| Compound | Symmetry | System | Functional | Remark | Result | lab value |
|---|---|---|---|---|---|---|
| trigonal Fr3MoCl6 | P-31c | - | r2SCAN+SOC | - | m_orb(Cl) for M ∥ c 0.002 μB; Cl orbital moment for magnetization along [1 −1 0] 0.002 μB | - |
| triclinic C15H14CuIN6O2 | P-1 | - | r2SCAN+rVV10 shifted to the HSE06 gap | - | threshold energy for direct absorption of 10 per micrometer 4.70 eV | - |
| triclinic AuI7 | P-1 | - | r2SCAN+rVV10 | - | Au-site V_zz 9.75 ×10²¹ V/m²; Au-site field-gradient asymmetry parameter 0.97; unsigned quadrupole coupling constant (QCC) of Au 129 MHz; position of the highest-frequency peak in the gold NQR spectrum 73.9 MHz | - |
| monoclinic SiAsS3 | C2/m | - | r2SCAN+SOC | - | 900 K thermoelectric power (TEP) without doping 117 μV K⁻¹ | - |
| cubic potassium | Im-3m | - | revTPSS | - | bulk modulus 3 GPa | bulk modulus = 3.2 GPa (experimental value quoted from Kittel's table) |
| rhombohedral magnesium metastannate | R3c | Sb-for-Sn substitution (Sb_{Sn}), under the most favorable growth conditions for the defect | r2SCAN with HSE06 band edges | further charges may be stable | defect formation energy E^f for a mid-gap Fermi level -0.97 eV | - |
| monoclinic AgRu(SO4)2 | C2/m | at a temperature of 300 K | r²SCAN | - | grain-interior phonon thermal conductivity parallel to a at 100 nm grain size 1.5 W/mK; b-axis lattice thermal conductivity of a single 100 nm grain 2.7 W/mK; single-grain lattice thermal conductivity κ_l (c axis, 100 nm grain) 0.70 W/mK | - |
| hexagonal Mg4Ru2GeSi | P-6m2 | - | r²SCAN | - | luminous transmittance of a 10 nm thick film 37 % | - |